First-principles data

crystal & space group & system & functional & remark & result & observed \\
\hline
AgNb(PO4)2 & C2/m & n-type conduction & r2SCAN + spin-orbit coupling & - & Seebeck coefficient at 900 K (doping 1e+18 per cm³) -763 μV/K; Seebeck coefficient at 900 K (doping 1e+19 per cm³) -565 μV/K; Seebeck coefficient at 900 K (doping 1e+20 per cm³) -368 μV/K; Seebeck coefficient at 900 K (doping 1e+21 per cm³) -176 μV/K & - \\
Ca3IrN3 & Cmcm & for T = 300 K & DFT (r2SCAN) & - & lattice thermal conductivity 5.9 W/(m K); isotopically pure lattice thermal conductivity 5.9 W/(m K); lattice thermal conductivity in 100 nm grains 3.7 W/(m K); lattice thermal diffusivity 2.7 mm²/s; isochoric heat capacity 2.21 MJ/(m³ K); heat capacity weighted anharmonic linewidth percent of frequency 1.6 & - \\
β-lithium phosphate & Pmn2_1 & - & DFT (r2SCAN) & without LO-TO splitting & highest zone-center phonon frequency 1055 cm-1 & highest zone-centre phonon = 1093 cm⁻¹ (powder, infrared absorption) \\
Na2PdP2O7 & C2/c & - & DFT (r2SCAN) & - & rms displacement along one axis at 298 K (Na) 0.117 Å; rms displacement along one axis at 298 K (Pd) 0.093 Å; rms displacement along one axis at 298 K (P) 0.084 Å; rms displacement along one axis at 298 K (O) 0.109 Å & - \\
Sr3Sc2TeO9 & P-3m1 & p-type conduction & r2SCAN + spin-orbit coupling & - & highest power factor over relaxation time (300 K) 21 ×10¹⁰ W/(m K² s); highest power factor over relaxation time (600 K) 44 ×10¹⁰ W/(m K² s); highest power factor over relaxation time (900 K) 57 ×10¹⁰ W/(m K² s) & - \\
ZnMnGa4S8 & C2 & at 600 K & DFT (r2SCAN) & - & cubic forces at classical thermal displacements percent of harmonic 26; four phonon percent of heat carrying phonons scattering 17; tunnelling percent of conductivity 4 & - \\
Ga2Si2O7 & P2_1/c & for T = 600 K & DFT (r2SCAN) & - & lattice thermal conductivity within one 100 nm grain (a) 3.6 W/(m K); lattice thermal conductivity within one 100 nm grain (b) 3.6 W/(m K); lattice thermal conductivity within one 100 nm grain (c) 3.3 W/(m K) & - \\
BaSn2VF8 & P-1 & - & r2SCAN+U & - & rms displacement along one axis at 298 K (Ba) 0.126 Å; rms displacement along one axis at 298 K (Sn) 0.112 Å; rms displacement along one axis at 298 K (V) 0.100 Å; rms displacement along one axis at 298 K (F) 0.140 Å & - \\
Ba3SnO4 & Pmn21 & holes & HSE06 + spin-orbit coupling & - & Seebeck coefficient at 300 K (doping 1e+18 per cm³) 528 μV/K; Seebeck coefficient at 300 K (doping 1e+19 per cm³) 332 μV/K; Seebeck coefficient at 300 K (doping 1e+20 per cm³) 151 μV/K; Seebeck coefficient at 300 K (doping 1e+21 per cm³) 44 μV/K & - \\
Eu7Cl2F12 & P-6 & - & r2SCAN and HSE06 & - & static dielectric constant 9.6 & - \\
zinc-blende BP & F-43m & - & DFT (r2SCAN) & - & Frohlich binding (hole) 1 meV; Frohlich binding (electron) 1 meV & - \\
ilmenite-type CuVO3 & R-3 & p-type conduction & HSE06 + spin-orbit coupling & - & Seebeck coefficient at 300 K (doping 1e+18 per cm³) 826 μV/K; Seebeck coefficient at 300 K (doping 1e+19 per cm³) 628 μV/K; Seebeck coefficient at 300 K (doping 1e+20 per cm³) 430 μV/K; Seebeck coefficient at 300 K (doping 1e+21 per cm³) 234 μV/K & - \\
grossular (Ca3Al2Si3O12) & - & - & DFT (r2SCAN) & - & strongest Raman line 878 cm-1; strongest Raman line percent of area 42; strongest Raman line efficiency 23 ×10⁻⁹ per cm per sr; total Raman efficiency 54 ×10⁻⁹ per cm per sr; mean electronic permittivity 3.05 & - \\
AgCrHfS4 & Imma & for T = 600 K & DFT (r2SCAN) & - & frequency below which heat is carried in 100 nm grains (50%) 42 cm-1; frequency below which heat is carried in 100 nm grains (90%) 191 cm-1 & - \\
CuMnO2 & C2/m & O 1s core level, reference: IrO2, in space group 136 & DFT (r2SCAN) & - & binding energy from the valence band top 529.82 eV; binding energy shift -0.18 eV; initial state part of the shift -0.96 eV; screening part of the shift 0.78 eV & - \\
orthorhombic lithium thiogallate & - & - & DFT (r2SCAN) & - & rms displacement along one axis at 0 K (Li) 0.091 Å; rms displacement along one axis at 0 K (Ga) 0.044 Å; rms displacement along one axis at 0 K (S) 0.054 Å & - \\